First-principles data

Measurements on ZnIn2Se4 (I-4) find a volume of 26.60 Å³/atom (diffraction). With DFT (LDA), we obtain for defect stannite ZnIn2Se4 a volume of 25.9 Å³/atom. With DFT-PBEsol, we obtain for Mo5 Ta1 Ti2 (space group I4/mmm, #139) an elastic constant C33 of 351.6 GPa, an elastic constant C44 of 40.98 GPa, a Poisson's ratio (Hill average) of 0.383, a longitudinal speed of sound in a polycrystal of 5.472 km/s, a transverse speed of sound in a polycrystal of 2.386 km/s and an elastic Debye temperature of 321.6 K.